Calculated properties

CaHgO2 (P63/mmc); hybrid DFT (HSE06); volume: 17.5 Å³/atom
Ba2SrIn4O9 (R32); SevenNet-l3i5 (machine-learned potential); volume: 15.8 Å³/atom
CuAl4GaO8 (R3m); HSEsol; volume: 9.2 Å³/atom
tetragonal WGe2 (I4/mmm), under uniaxial strain of -0.5% in the [110] direction; hybrid DFT (HSE06); volume: 14.9 Å³/atom
rhombohedral CsNdO2 (R-3m), under 8 GPa; vdW-DF2 (remark: doubtful: the cell isn't fully relaxed); volume: 19.4 Å³/atom [observed: CsNdO2 (P63/mmc) at ambient pressure: volume = 20.03 Å³/atom (diffraction)]
Heusler CeAg2In; DFT (r2SCAN); volume: 22.7 Å³/atom [observed: volume = 22.45 Å³/atom (diffraction)]
rhombohedral MgHg6Se5Te2 (R3m), under biaxial strain of -0.8% in the (0001) plane; DFT (PBEsol); volume: 29.9 Å³/atom
Cu2Sb-type MnAlGe, under 5 GPa; r2SCAN+rVV10; volume: 14.1 Å³/atom [observed: MnAlGe (P4/nmm) at ambient pressure: volume = 15.15 Å³/atom (diffraction)]
tetragonal SnSiP2 (I-42d); DFT (PBEsol); volume: 20.7 Å³/atom
TiC (P-6m2); DFT-LDA; volume: 10.3 Å³/atom [observed: TiC (Fm-3m): volume = 10.13 Å³/atom (diffraction)]
MnP-type NiSi (Pnma), +2% biaxial strain in the (100) plane; DFT-LDA; volume: 11.8 Å³/atom [observed: unstrained NiSi (Pnma): volume = 12.15 Å³/atom (diffraction)]
In3Ga2P2Sb3 (C2); r2SCAN+D3(BJ); volume: 28.1 Å³/atom
YTi2N3 (I4/mmm), at 4.5 GPa; revTPSS; volume: 11.0 Å³/atom
trigonal B2Al4P5As (P3m1), under biaxial strain of +0.75% in the (0001) plane; CHGNet 0.3.0 (machine-learned potential); volume: 17.7 Å³/atom
tetragonal WRh (P4/mmm); DFT (r2SCAN); volume: 14.7 Å³/atom
Fe2O3 (R-3c); r2SCAN+rVV10 (remark: doubtful); volume: 10.3 Å³/atom [observed: volume = 10.04 Å³/atom (diffraction)]
tetragonal Cd3Se2Te (I-4m2); DFT (r2SCAN); volume: 30.9 Å³/atom
orthorhombic HRhS2 (Pmn2_1); BEEF-vdW; volume: 17.4 Å³/atom
rhombohedral Mn (R-3m), under biaxial strain of -1% in the (0001) plane; MS-B86bl; volume: 10.2 Å³/atom [observed: unstrained Mn (I-43m): volume = 12.20 Å³/atom (diffraction)]
monoclinic NaNb3O8 (C2/c); DFT (r2SCAN); volume: 12.2 Å³/atom [observed: NaNb3O8 (Pmmn): volume = 14.05 Å³/atom (diffraction)]
Ca2AgAs (Fm-3m); BEEF-vdW; volume: 25.2 Å³/atom
monoclinic Mg2HfO4 (C2/m), under biaxial strain of -2.25% in the (100) plane; SevenNet-l3i5 (machine-learned potential); volume: 12.8 Å³/atom
orthorhombic Ti2SiGe3 (Amm2); PET-MAD-S 1.6 (machine-learned potential); volume: 15.4 Å³/atom
cubic PtSi (Pm-3m); TM; volume: 14.0 Å³/atom [observed: PtSi (Pnma): volume = 14.95 Å³/atom (diffraction)]